Computed values

| Crystal | Symmetry | Case | Functional | Remark | Result | expt. |
|---|---|---|---|---|---|---|
| trigonal CdZnTe2 | P3m1 | - | PBE+D3 | without LO-TO splitting | highest zone-center phonon frequency 182 cm-1 | - |
| cubic Al3InP4 | P-43m | on the lattice of InGa3P4 | HSEsol | - | calculated smallest direct gap 2.314 eV | - |
| Ruddlesden–Popper Li2La2Ti3O10 | - | at 8 GPa | DFT-PBEsol | - | lattice constant a 3.816 Å; lattice constant c 24.82 Å; density 5.470 g/cm³; mean distance to the nearest neighbour 1.949 Å; shortest distance from Li to its first shell of neighbours 1.950 Å; longest distance from Li to its first shell of neighbours 1.950 Å | Li2La2Ti3O10 (I4/mmm) at ambient pressure: a = 3.83, c = 26.56 Å (powder X-ray diffraction) |
| orthorhombic Li8SiGeO8 | Amm2 | +0.8% uniaxial strain along [010] | DFT-PBEsol | - | hole mass (harmonic mean over directions) 2.721 m_e; energy relative to the unstrained cell 0.180 meV/atom; uniaxial stress, positive in tension 1.147 GPa | - |
| trigonal PbSn2SSe2 | P-3m1 | -3.6% biaxial strain in the (11-20) plane | PET-OMat-S (machine-learned potential) | without LO-TO splitting | highest zone-center phonon frequency 206 cm-1 | - |
| orthorhombic HfTiW2Mo2 | Imm2 | +2% biaxial strain in the (001) plane | WC | - | density of states within about 0.2 eV of the Fermi level 0.508 states/eV per atom; energy relative to the unstrained cell 11.98 meV/atom; mean in-plane stress, positive in tension 5.314 GPa | - |
| tetragonal TiO2 | P42/nmc | - | PET-OMAD-S (machine-learned potential) | - | volume 9.6 Å³/atom | TiO2 (P42/mnm): volume 10.39 Å³/atom (300 K, diffraction) |
| cubic GaAl3N4 | P-43m | at 4 GPa | HSE06@PBE | - | calculated smallest direct gap 4.708 eV | Al0.75Ga0.25N (alloy, wurtzite, P63mc): band gap 5.25 eV (film, 300 K, deep-UV photoluminescence) |
| PbFe2TiO6 | R3 | -0.5% biaxial strain in the (0001) plane | PBE+U | - | largest spin moment on one atom 4.108 μB | - |
| orthorhombic HfSnS4 | Cmmm | - | MACE-MPA-0 (machine-learned potential) | - | formation energy -0.83 eV/atom | - |
| ZrS2 | P21/c | - | DFT-PBEsol | - | shortest distance from S to its first shell of neighbours 2.474 Å; longest distance from S to its first shell of neighbours 2.653 Å | - |
| YScIn2N4 | P4/mmm | - | PET-OMAD-S (machine-learned potential) | - | shear modulus (Hill average) 108.9 GPa; Young's modulus (Hill average) 268.6 GPa; elastic constant C11 333.1 GPa; elastic constant C12 72.64 GPa; elastic constant C13 100.9 GPa; elastic constant C33 297.5 GPa | - |
| wurtzite AlAs | P63mc | - | DFT-PBE | - | volume 23.6 Å³/atom | AlAs (F-43m): volume 22.67 Å³/atom (diffraction) |
| TaS2 | - | two-dimensional (2D) nanosheet, +1% biaxial strain in its plane | WC | - | work function 5.08 eV | - |
| tetragonal YNbO4 | P-4m2 | - | DFT-PBEsol | without LO-TO splitting | highest zone-center phonon frequency 647 cm-1 | YNbO4 (M fergusonite (monoclinic), C2/c): highest zone-centre phonon 832 cm⁻¹ (Raman-active modes only, Raman spectroscopy) |
| In2AlAs2Sb | Imm2 | - | DFT-r2SCAN | - | volume 28.7 Å³/atom | - |
| monoclinic ScTaPb2Ge2 | C2 | +1.5% biaxial strain in the (100) plane | CHGNet 0.3.0 (machine-learned potential) | - | volume 22.1 Å³/atom | - |
| orthorhombic In2AlPAs2 | Imm2 | +4.5% shear strain between [010] and [001] | DFT-PBEsol | - | mean electron effective mass 0.05 m_e | - |
| AgCu2Sn | P-6m2 | - | DFT-PBEsol | - | lowest optical phonon at the zone centre (negative if imaginary) 69.14 cm⁻¹ | - |
| cubic K2SnBr6 | Fm-3m | at 2 GPa | DFT-r2SCAN | doubtful | hole mass (harmonic mean over directions) 0.952 m_e | - |
| orthorhombic Li7Pb2 | Cmmm | +0.75% uniaxial strain along [100] | DFT-r2SCAN | - | lattice constant a 10.11 Å; lattice constant b 13.90 Å; lattice constant c 4.749 Å; density 4.605 g/cm³; mean distance to the nearest neighbour 2.782 Å; shortest distance from Li to its first shell of neighbours 2.723 Å | unstrained Li7Pb2 (hexagonal, P321): density 4.59 g/cm³ (X-ray density, X-ray diffraction) |
| MoTe2 | - | two-dimensional (2D) nanosheet, +2.4% biaxial strain in its plane | DFT-PBEsol | - | mean distance to the nearest neighbour 2.722 Å; height between the outermost atoms 3.549 Å; shortest distance from Te to its first shell of neighbours 2.722 Å; longest distance from Te to its first shell of neighbours 2.722 Å | - |
| bcc Ru | - | - | DFT-PBEsol | - | volume 13.7 Å³/atom | Ru (P63/mmc): volume 13.55 Å³/atom (diffraction) |
| hexagonal Ti3B2Si | P63/mmc | - | PET-OMAD-S (machine-learned potential) | without LO-TO splitting | highest zone-center phonon frequency 592 cm-1 | - |